Computed values

When VWB4 (Pmma, orthorhombic) (2 + 2 superlattice) is calculated with DFT-HSE06, the atomic volume is 8 Å3/atom. We ran DFT-PBEsol on hcp Ni (P63/mmc) and found that its atomic volume is 10 Å3/atom. Experiment gives Ni (Fm-3m) a volume of 10.94 Å³/atom (diffraction). When Bi2O3 (P-3m1, trigonal) is calculated with DFT-HSE06, the atomic volume is 15 Å3/atom. Experiment gives Bi2O3 (P-421c) a volume of 16.88 Å³/atom (diffraction). When Tl2Ag2SeS (P4mm, tetragonal) (1 + 1 superlattice) is calculated with DFT-r2SCAN, the atomic volume is 25 Å3/atom. When Rh2CoAl3 (Cmmm, orthorhombic) is calculated with SevenNet-l3i5 (machine-learned potential), the atomic volume is 13 Å3/atom. We ran DFT-r2SCAN on CsSbTe2 (R3m, rhombohedral) and found that its atomic volume is 40 Å3/atom. When Ba2AlGaSn2H2 (P3m1, trigonal) (2 + 2 superlattice) is calculated with DFT-HSE06, the atomic volume is 24 Å3/atom. We ran PET-OMat-S (machine-learned potential) on BaSrEuBi2 (P2/m, monoclinic) (1 + 1 superlattice) and found that its atomic volume is 43 Å3/atom. We ran DFT-HSE06 on Ta3Ti3WIr5 (Cmmm, orthorhombic) (2 + 2 superlattice) and found that its atomic volume is 15 Å3/atom. We ran DFT-PBEsol on Ag5Pd5Sn2 (Pmmm, orthorhombic) (1 + 1 superlattice) and found that its atomic volume is 16 Å3/atom. When SrCaMo2O8 (P-1) (2 + 2 superlattice) is calculated with DFT-r2SCAN, the atomic volume is 14 Å3/atom. We ran DFT-PBEsol on ScNiGa (Imma, orthorhombic) and found that its atomic volume is 15 Å3/atom. We ran DFT-r2SCAN on TaTiSi4 (P2/c, monoclinic) (2 + 2 superlattice) and found that its atomic volume is 14 Å3/atom. We ran PET-MAD-S 1.6 (machine-learned potential) on Hf2TaNbSi2 (Pma2, orthorhombic) (1 + 1 superlattice) and found that its atomic volume is 17 Å3/atom. We ran DFT-HSE06 on CsAgCdSe2 (I-4m2) and found that its atomic volume is 30 Å3/atom. We ran MACE-MPA-0 (machine-learned potential) on Nb2Fe (I4/mmm, tetragonal) and found that its atomic volume is 16 Å3/atom.